At the DFT-r2SCAN level, ordered In0.5Sc0.25Al0.25N [Cm] (remark: doubtful: it includes the strain energy of another functional's geometry) shows a formation energy from the elements of -0.85 eV atom⁻¹.

At the DFT-PBEsol level, the (100) surface of HfTiN [Cmmm] (13.9 Å film) shows a density of states within about 0.2 eV of the Fermi energy of 0.601 states/eV per atom.

According to HSE06@PBE, the (010) surface plane of SrCl2 (strontium chloride) [Pnnm] (t_film = 13.3 Å) has a calculated direct band gap of 6.450 eV. In the lab, bulk SrCl2 (Fm-3m) shows a band gap of 7.5 eV (Cl K and L2).

At the r2SCAN+rVV10 level, the (111) surface of Ag [Fm-3m] (7.2 Å film) (remark: doubtful) shows a density of states within about 0.2 eV of the Fermi energy of 0.292 states/eV per atom.

According to DFT-HSE06, the (001) surface plane of ordered Sn0.5Ge0.5O2 [P2_1/c] (t_film = 4.9 Å) has an IP of 8.51 eV.

According to DFT (LDA), the (11-20) surface plane of NiGe (nickel germanide) [R-3m] (t_film = 9.8 Å) has a density of states within about 0.2 eV of the Fermi energy of 0.556 states/eV per atom.

At the DFT-PBEsol level, ordered Zr0.5Ti0.5Ge0.5Si1.5 [C2] shows an atomic volume of 15.5 Å³/atom.

According to DFT-PBEsol, antimony substituting for sulfur (3-fold site) in Ge3C2S2 [P3] (1-in-8 replacement) has a density of states within about 0.4 eV of the Fermi energy of 0.106 states/eV per atom.